Simulation summary

When C6H5IN2 (space group P-1) is calculated with DFT-LDA (remark: doubtful), the electron band mass is 4.04 m_0. When Ca8Pt (space group Fm-3m) is calculated with SG4, the Hill shear modulus is 10.51 GPa, the modulus of elasticity (Hill average) is 26.88 GPa, the C11 is 29.66 GPa, the C12 is 15.56 GPa, the C44 is 13.73 GPa and the isotropic Poisson ratio (VRH) is 0.279. When Mo4Ru5Al (space group P4/mmm) is calculated with DFT (PBEsol), the D(E) averaged from about 0.2 eV below to about 0.2 eV above E_F is 0.952 states/eV per atom. When Pb2SnS2Te (space group P-3m1) is calculated with DFT (PBEsol), the heat of formation is -0.44 eV atom⁻¹. We ran GAM on Mn2CoIn (space group F-43m) and found that its net magnetic moment μ is 0.14 μB per atom. As measured, it has a saturation moment per atom of 0.475 μB (polycrystal, 5 K, SQUID). We ran rVV10 on C2H3N (space group P21/c) (at 6 GPa) and found that its orientationally averaged effective hole mass (harmonic average) is 2.511 m_0. We ran DFT (r2SCAN) on CoCu2Al2 (space group Imm2) and found that its cell volume per atom is 12.3 A^3/atom. When Zn2GeO4 (space group R-3) (-3% uniaxial strain along [0001], other dimensions held) is calculated with hybrid DFT (HSE06), the calculated VBM–CBM gap is 4.14 eV. Measurements on unstrained Zn2GeO4 (willemite, R-3) find a band gap of 4.6 eV.